As measured, InAgSe2 (I-42d) has a highest zone-centre phonon of 219 cm⁻¹ (single crystal, polarised far-infrared reflectivity at room temperature). LDA gives InAgSe2 (P3m1) (remark: without LO-TO splitting) an ω_max(Γ) of 220 cm⁻¹.
PBEsol predicts that MnPt3Fe4 (Pmmm) (remark: without LO-TO splitting) has an ω_max(Γ) of 279 cm⁻¹.
SevenNet-l3i5 (machine-learned potential) gives Hg2CuTi-type CuMn2Si (remark: without LO-TO splitting) an ω_max(Γ) of 315 cm⁻¹.
In the lab, unstrained Si (Fd-3m) shows a highest zone-centre phonon of 521 cm⁻¹ (at room temperature, by Raman spectroscopy). PET-MAD-S 1.6 (machine-learned potential) gives Si (C2/m) ((010) in-plane biaxial strain of +1.2%) (remark: without LO-TO splitting) an ω_max(Γ) of 522 cm⁻¹.
HISS gives Ru3Ge (Pm-3m) (remark: without LO-TO splitting) an ω_max(Γ) of 234 cm⁻¹.
r2SCAN predicts that HgCdSeTe (R3m) (on the lattice of HgZnSeTe) (remark: without LO-TO splitting) has an ω_max(Γ) of 207 cm⁻¹.
PET-OMat-S (machine-learned potential) predicts that ordered Sc2Rh4ZnIn0.5Ga0.5 (I4/mmm) (remark: without LO-TO splitting) has an ω_max(Γ) of 273 cm⁻¹.
rVV10 gives C7H7Cl2CuN7 (P-1) (remark: without LO-TO splitting) an ω_max(Γ) of 3102 cm⁻¹.
SevenNet-l3i5 (machine-learned potential) gives Ge4SeSTe2 (I-4) (remark: without LO-TO splitting) an ω_max(Γ) of 176 cm⁻¹.
MACE-MPA-0 (machine-learned potential) predicts that ordered Zr0.25Hf0.75N (Cmmm) (remark: without LO-TO splitting) has an ω_max(Γ) of 492 cm⁻¹.
r2SCAN gives MnNb7 (I4/mmm) (remark: without LO-TO splitting) an ω_max(Γ) of 242 cm⁻¹.
HSE06+D3(BJ) gives C2H2N2S2 (Pbca) (at p = 4.5 GPa) (remark: doubtful: the cells may differ in a second way, such as a distortion that only some of them made, so their differences needn't come from the stated change; without LO-TO splitting) an ω_max(Γ) of 3249 cm⁻¹.